When Mg6Zn3HgS2Te8 [Cm] (+1% biaxial strain in the (100) plane) is calculated with HSE06, the calculated smallest direct gap is 1.411 eV, the energy relative to the unstrained cell is 1.424 meV/atom and the mean in-plane stress, positive in tension is 0.740 GPa. When C<sub>3</sub>H<sub>6</sub>N<sub>10</sub>O<sub>3</sub> [P1] is calculated with mBEEF, the calculated smallest direct gap is 1.724 eV. We ran AK13 on MnO<sub>4</sub>Zr [P2<sub>1</sub>/c] (under 1.5 GPa) and found that its calculated smallest direct gap is 1.306 eV. When AgCd2AlSe4 [Cm] is calculated with AM05, the calculated smallest direct gap is 0.275 eV. We ran SOGGA11 on C<sub>10</sub>H<sub>6</sub>O<sub>6</sub> [C2/c] (under 1.5 GPa) and found that its calculated smallest direct gap is 2.376 eV. When Ge<sub>5</sub>O<sub>12</sub>Si [Cm] (under 3 GPa) is calculated with PBEsol, the calculated smallest direct gap is 3.631 eV. When ordered Cs<sub>0.25</sub>Li<sub>0.75</sub>TaO<sub>3</sub> [Im-3] is calculated with LDA, the calculated smallest direct gap is 2.448 eV. We ran PBEsol on Ba<sub>3</sub>O<sub>7</sub>Ti<sub>2</sub> [Imm2] ((010) plane strained biaxially by -2%) and found that its calculated smallest direct gap is 1.964 eV. When ordered Sn<sub>0.8</sub>Ge<sub>0.2</sub>Te [I4/mmm] is calculated with HSE06, the calculated smallest direct gap is 0.319 eV. We ran HSE06 on Cd2SeTe [P-4m2] and found that its calculated smallest direct gap is 1.044 eV. We ran LC-ωPBE on sulfur trioxide [P-42<sub>1</sub>c] (under 1 GPa) and found that its calculated smallest direct gap is 13.53 eV. When Cd<sub>5</sub>HgSSe<sub>5</sub> [P3m1] is calculated with PBE0, the calculated smallest direct gap is 1.844 eV and the median energy of the optical transitions is 6.386 eV. When Ga<sub>4</sub>S<sub>7</sub>Sn [Pc] is calculated with PBEsol, the calculated smallest direct gap is 2.392 eV. Experiment gives it a band gap of 3.1 eV. When Sr3Fe3Si2SbO14 [P321] (spins 120° order) is calculated with PBEsol, the calculated smallest direct gap is 1.235 eV. When PtF4 [I41md] is calculated with DD-RSH-CAM, the calculated smallest direct gap is 5.423 eV. When C6H17AsN2O5 [P-1] is calculated with HSE06+D3, the calculated smallest direct gap is 5.579 eV.